Simulation summary

Calculations on a tin substitutional on antimony (Sn_Sb) in Al1 In3 P2 Sb2 [#35] (1 in 8) with r2SCAN meta-GGA yield a calculated E_LUMO − E_HOMO of 0.000 eV. With HSE06 hybrid DFT, we obtain for O9 Ti5 [#2] (remark: doubtful: the cell isn't fully relaxed) a mean density of states in a window of roughly ±0.4 eV centred on E_F of 0.004 states/eV per atom and a highest spin magnetic moment among all atomic sites of 0.710 Bohr magnetons. With DFT-LDA, we obtain for the (11-20) surface of RbScS2 [R-3m] (11.4 Å film) an EA of 2.89 eV. Calculations on Au2 Ga2 Sc1 Y1 [#164] with SevenNet-0 (machine-learned potential) yield a stiffness matrix element C44 of 14.48 GPa, a VRH Poisson's ratio of 0.399, a longitudinal sound velocity v_l (polycrystalline) of 3.430 km s⁻¹, a speed of sound (shear waves, polycrystal) of 1.408 km s⁻¹ and an elastic Debye temperature θ_D of 175.4 K. With GGA-PBEsol, we obtain for In1 Pt2 Sc1(1 1 0) surface [#123] (21.9 Å film) a surface formation energy of 0.98 J/m^2. Calculations on SiP [R3m] with HSE06+D3 yield an average volume per atom of 20.6 Å³/atom. In experiments on SiP (Cmc21), the volume is 20.64 Å³/atom (293 K, diffraction). With HSE06 hybrid DFT, we obtain for K1 Rh1 Se2(112̄0) surface [#160] (7.7 Å film) an ionization energy of 4.11 eV. With WC, we obtain for In2 Zn1 [#225] (remark: doubtful) a mean density of states in a window of roughly ±0.4 eV centred on E_F of 0.326 states/eV per atom. Calculations on Co2 Cu1 Zr3(1 1 0) surface [#123] (4.5 Å film) with r2SCAN meta-GGA yield an average nearest-neighbor distance of 2.481 Å, a separation of the film's two opposite outermost atomic planes of 2.357 Å and a minimum nearest-neighbour distance of 2.431 Å. Calculations on Ag7 Cu2(1 0 0) surface [#2] (9.3 Å film) with MACE-MPA-0 (machine-learned potential) yield a surface formation energy of 0.89 J/m^2. Calculations on Fe2 Ir1(0 0 1) surface [#12] (11.7 Å film) with r2SCAN meta-GGA yield a mean density of states in a window of roughly ±0.2 eV centred on E_F of 0.704 states/eV per atom, a spin polarization near the Fermi level of -35.18 % and a highest spin magnetic moment among all atomic sites of 3.240 Bohr magnetons. Calculations on Ag3 Cu7 [#166] with r2SCAN meta-GGA yield a mean density of states in a window of roughly ±0.4 eV centred on E_F of 0.277 states/eV per atom. Calculations on Zn substituting for Pd (site 1 of 3) in Pd3Al [P4/mbm] (1 in 24) with GGA-PBEsol yield a mean density of states in a window of roughly ±0.4 eV centred on E_F of 0.527 states/eV per atom. With MACE-MPA-0 (machine-learned potential), we obtain for Au3 Pd5 Rh1 [#44] a G_VRH of 47.70 GPa, a VRH-averaged elastic modulus E of 129.5 GPa, a highest Gamma-point phonon wavenumber of the calculated cell of 163.3 cm-1, a mixing enthalpy with respect to I4/mmm RhPd₈ and I4/mmm RhAu₈ of -33.02 meV atom⁻¹, a VRH Poisson's ratio of 0.358 and a longitudinal sound velocity v_l (polycrystalline) of 3.925 km s⁻¹. With HSE06 hybrid DFT, we obtain for a neutral missing silicon atom (v_Si) in Ir1 Si1 Y1 [#62] (24-atom cell) a mean density of states in a window of roughly ±0.4 eV centred on E_F of 0.341 states/eV per atom. With PET-OMat-S (machine-learned potential), we obtain for Al1 Hf2 Si2(1 0 0) surface [#71] (5.7 Å film) a surface formation energy of 1.68 J/m^2. Calculations on Al1 As1 In3 Sb3 [#156] with GGA-PBEsol yield a mean density of states in a window of roughly ±0.4 eV centred on E_F of 0.069 states/eV per atom. With HSE06 hybrid DFT, we obtain for Ca1 Sc1 Se2(1 1 0) surface [#123] (14.0 Å film) (remark: doubtful: it includes the strain energy of another functional's geometry) a surface formation energy of 0.35 J/m^2. Calculations on Cs1 Sb2 Tl1 Zn2(112̄0) surface [#164] (9.0 Å film) with PET-OMat-S (machine-learned potential) yield a surface formation energy of 0.25 J/m^2. With GGA-PBEsol, we obtain for the (101) surface of Y5Ru4Ni [P4/mmm] (9.9 Å film) a surface formation energy of 2.07 J/m^2. With HISS, we obtain for a (110) film of MgZrZn2 (about 9 Å thick) a mean density of states in a window of roughly ±0.2 eV centred on E_F of 0.457 states/eV per atom. Calculations on Al1 Li1 Se2(0 1 0) surface [#33] (16.5 Å film) with GGA-PBEsol yield an EA of 3.28 eV. With MS-B86bl, we obtain for Al1 In1 Mg6 Sr1 [#99] a mean density of states in a window of roughly ±0.4 eV centred on E_F of 0.407 states/eV per atom and a mixing enthalpy with respect to P4/mmm SrMg₆Al₂ and P4/mmm SrMg₆In₂ of 1.007 meV atom⁻¹. Calculations on Al1 Cu3 Ni4(1 0 0) surface [#139] (7.2 Å film) with HSE06 hybrid DFT yield a calculated E_g of 0.00 eV.